Computed values

1. Tl2InNpI6 (space group R3): r²SCAN+rVV10 formation enthalpy -0.90 eV atom⁻¹
2. RuTlNaF₆ (space group No. 149): r²SCAN formation enthalpy -2.27 eV atom⁻¹
3. C₃₀H₂₂N₄O₈ (space group No. 2): r²SCAN+rVV10 formation enthalpy -0.25 eV atom⁻¹
4. Sc₈C₃S₄F (space group No. 166): r²SCAN formation enthalpy -1.77 eV atom⁻¹
5. SrPdAl2 (space group Cmcm): r²SCAN formation enthalpy -0.67 eV atom⁻¹
6. Y8Sn3SbTe4 (space group R-3m): r²SCAN+rVV10 formation enthalpy -1.36 eV atom⁻¹
7. Ac2MnPuS6 (space group R-3): r²SCAN formation enthalpy -2.00 eV atom⁻¹
8. PaK₃Te₄ (space group No. 65): r²SCAN+rVV10 formation enthalpy -1.20 eV atom⁻¹
9. C6H12N5NaO5 (space group P-1): r²SCAN+rVV10 formation enthalpy -0.48 eV atom⁻¹
10. KPuVBr6 (space group P-31c): r²SCAN+U formation enthalpy -1.73 eV atom⁻¹
11. Zn₂Pt₂Zr (space group No. 11): r²SCAN formation enthalpy -0.80 eV atom⁻¹
12. xenotime thulium orthophosphate: r²SCAN formation enthalpy -3.35 eV atom⁻¹ [expt.: formation enthalpy = -1965 kJ/mol (powder, 298.15 K, oxide-melt solution calorimetry)]
13. ZnNi₂As (space group No. 14): r²SCAN formation enthalpy -0.20 eV atom⁻¹
14. SrAl2Sn2 (space group P-3m1): r²SCAN formation enthalpy -0.32 eV atom⁻¹
15. NpMnF₆ (space group No. 225): r²SCAN+U formation enthalpy -3.59 eV atom⁻¹
16. Cu₅Cs₃O₄ (space group No. 14): r²SCAN formation enthalpy -0.95 eV atom⁻¹
17. C₁₅H₁₄ClN₅O₄ (space group No. 15): r²SCAN+rVV10 formation enthalpy -0.07 eV atom⁻¹
18. Co₅FeTi₆ (space group No. 65): r²SCAN formation enthalpy -0.38 eV atom⁻¹
19. In₈Pd₄Ca (space group No. 139): r²SCAN formation enthalpy -0.49 eV atom⁻¹
20. HoPm₂Na₃Se₆ (space group No. 12): r²SCAN+rVV10 formation enthalpy -1.98 eV atom⁻¹
21. Rb3PaPu3Se8 (space group R-3m): r²SCAN+rVV10 formation enthalpy -1.79 eV atom⁻¹
22. TmCuSn (space group P63/mmc): r²SCAN formation enthalpy -0.59 eV atom⁻¹
23. C8H6ClN3O (space group P-1): r²SCAN+rVV10 formation enthalpy -0.12 eV atom⁻¹
24. In₃Mg₃Y₂ (space group No. 47): r²SCAN formation enthalpy -0.43 eV atom⁻¹
25. RuTaSc (space group No. 63): r²SCAN formation enthalpy -0.42 eV atom⁻¹
26. UCe₆S₁₂ (space group No. 148): r²SCAN+rVV10 formation enthalpy -2.21 eV atom⁻¹
27. BiAg₂Cs₃Br₈ (space group No. 164): r²SCAN+rVV10 formation enthalpy -1.21 eV atom⁻¹
28. FeMgSc₂ (space group No. 123): r²SCAN formation enthalpy -0.03 eV atom⁻¹
29. C₁₇H₁₃ClO₆ (space group No. 2): r²SCAN+rVV10 formation enthalpy -0.35 eV atom⁻¹
30. K2LiRuF6 (space group I4/mmm): r²SCAN formation enthalpy -2.68 eV atom⁻¹
31. Ba2NiPt3Sn4 (space group P-4m2): r²SCAN formation enthalpy -0.74 eV atom⁻¹
32. PtPdGe (space group No. 216): r²SCAN formation enthalpy -0.44 eV atom⁻¹